First-principles data

compound  symmetry  system  measured  functional  volume [Å^3/atom]
RuSiZr  P6̄2m  +1.5% [112̄0] uniaxial strain  unstrained RuSiZr (P-62m): volume = 15.78 Å³/atom (diffraction)  DFT (r2SCAN)  16
NbSnTi₂  Cmcm  -  -  DFT-PBEsol  17